DFT (LDA) predicts that B2GaN2P [#119] (remark: without LO-TO splitting) has a top optical phonon of 941 cm⁻¹.
Experiment gives ClK (Fm-3m) at ambient pressure a highest zone-centre phonon of 145.4 cm⁻¹. DFT (PBEsol) predicts that rock-salt ClK (at p = 8 GPa) (remark: without LO-TO splitting) has a top optical phonon of 229 cm⁻¹.
DFT (r2SCAN) gives B2 MgAg [Pm-3m] (remark: without LO-TO splitting) a top optical phonon of 205 cm⁻¹.
DFT (PBEsol) predicts that MgZnO2 [R-3m] (-0.8% uniaxial strain along [1-100]) (remark: without LO-TO splitting) has a top optical phonon of 537 cm⁻¹.
In experiments on unstrained ZnS (F-43m), the highest zone-centre phonon is 276.9 cm⁻¹ (inelastic neutron scattering at room temperature). DFT (PBEsol) gives wurtzite ZnS [P63mc] (+1% uniaxial strain along [0001]) (remark: without LO-TO splitting) a top optical phonon of 334 cm⁻¹.
DFT (PBEsol) gives GePtZr [#216] (remark: without LO-TO splitting) a top optical phonon of 213 cm⁻¹.
In experiments on BeTe (F-43m), the highest zone-centre phonon is 461 cm⁻¹ (film, Raman scattering). DFT (PBEsol) gives B3 BeTe (+2.25% biaxial strain parallel to (001), zero out-of-plane strain) (remark: without LO-TO splitting) a top optical phonon of 444 cm⁻¹.
MACE-MPA-0 (machine-learned potential) predicts that BInTi2 [#194] (remark: without LO-TO splitting) has a top optical phonon of 438 cm⁻¹.